InAlGa2As4 [Amm2] by HSE06 hybrid DFT -> volume 24 A^3/atom
rhombohedral IrMn3Hf2 [R-3m, No. 166], -3% (11-20) biaxial strain by r2SCAN meta-GGA (remark: not the ground state) -> volume 15 A^3/atom
orthorhombic Rh2W [Immm, No. 71] by r²SCAN+SOC -> volume 14 A^3/atom
K3ZnF6 [P-1], -3% biaxial strain in the (001) plane by DFT (PBEsol) -> volume 16 A^3/atom
tetragonal Ga2InMg9 [P4/mmm, No. 123] by SG4 -> volume 21 A^3/atom
tetragonal Sn2Pb3SeTe4 [I4mm, No. 107] by DFT (PBEsol) -> volume 32 A^3/atom
orthorhombic AlGa2N2P [Imm2, No. 44], +2.4% (001) biaxial strain by DFT (PBEsol) -> volume 14 A^3/atom
rhombohedral arsenic (As) [R-3m, No. 166] by DFT-LDA -> volume 23 A^3/atom; vs experiment: As (Cmce): volume 22.13 Å³/atom (diffraction)
PbLaLiSeTe2 [Cmcm] by DFT (PBEsol) -> volume 29 A^3/atom
cubic GaPtGe [F-43m, No. 216] by PET-OMAD-S (machine-learned potential) -> volume 18 A^3/atom
orthorhombic AlMoTi2N2 [Imm2, No. 44], external pressure of 16 GPa by MS0 -> volume 11 A^3/atom
tetragonal Ga2SiSe [I-42d, No. 122] by DFT (PBEsol) -> volume 23 A^3/atom
Sc2S3 [Immm] by r2SCAN meta-GGA -> volume 22 A^3/atom
Cs2TeO4 [I4/mmm] by DFT-LDA (remark: doubtful: it relaxed to a cell whose proportions differ from the given one's by over 8%) -> volume 17 A^3/atom
K3Au3P2 [R-3m] by DFT (PBEsol) -> volume 26 A^3/atom
orthorhombic InSc2N3 [Immm, No. 71] by r2SCAN meta-GGA -> volume 12 A^3/atom